Computed values

[HSE06 hybrid DFT] monoclinic Ca3O12Ti5 (C2/c, monoclinic): sizes of the largest moments within atomic spheres (Ti) = 0.69 μB
[HSE06 hybrid DFT] KNiAsO4 (R-3): sizes of the largest moments within atomic spheres (Ni) = 1.73 μB; vs observed: ordered moment 1.8 μB (for Ni, neutron powder diffraction)